Simulation summary

BeSnSb2 [I-42d] by DFT (r2SCAN) (remark: without LO-TO splitting) -> highest-frequency Γ mode without LO–TO splitting 484 cm⁻¹
Pd2NiGa [P4/mmm] by PET-OMat-S (machine-learned potential) -> lowest optical-branch frequency at the BZ center (negative for an imaginary mode) 101.4 cm⁻¹
diamond (C), -1% [110] uniaxial strain by AIREBO (force field) -> average volume per atom 5.6 Å^3/atom [experiment: unstrained C (Fd-3m): volume = 5.67 Å³/atom (diffraction)]
EuAgSF [P4/nmm] by PBEsol+U -> highest spin moment of any atom 6.728 μB
SrAuSi3 [I4mm] by DFT-PBEsol -> phonon contribution to the basal-plane electrical resistivity at 300 K 14.96 μΩ·cm, phonon-limited resistivity along the c axis at 300 K 61.32 μΩ·cm, electron-phonon coupling strength λ 0.408, mean free path of electrons at 300 K 9.390 nm
ordered CuAlSe0.5Te1.5 [C2] by DFT-PBEsol -> electron band mass 0.12 m_0
VNi2Zn [P4/mmm] by hybrid DFT (HSE06) (remark: without LO-TO splitting) -> highest-frequency Γ mode without LO–TO splitting 305 cm⁻¹
HfRuIrIn [F-43m] by hybrid DFT (HSE06) -> calculated band gap Eg 0.00 eV
Hf2Nb2Zn [I4/mmm] by OFR2 -> DOS within ~0.2 eV of EF 0.991 states/eV per atom
HfTiPdCu [P4mm] by DFT-PBEsol (remark: without LO-TO splitting) -> highest-frequency Γ mode without LO–TO splitting 259 cm⁻¹
TlIn4I4Br [Immm] by DFT-PBEsol -> Hill-averaged shear modulus GH 6.61 GPa, aggregate Young's modulus Y (VRH) 17.68 GPa, largest normal-mode wavenumber at the simulation cell's Brillouin-zone center 89.67 cm⁻¹, alloy formation enthalpy from the Immm parent compounds TlIn4I5 and TlIn4Br5 2.659 meV/atom, Poisson's ratio from the Hill-averaged bulk and shear moduli 0.338, longitudinal sound speed in the polycrystalline material 2.238 km s⁻¹
Be2CuAlS4 [I-42m] by DFT-PBEsol -> Hill-averaged shear modulus GH 48.86 GPa, aggregate Young's modulus Y (VRH) 125.0 GPa, single-crystal elastic constant C11 134.2 GPa, single-crystal elastic constant C12 68.83 GPa, single-crystal elastic constant C13 74.35 GPa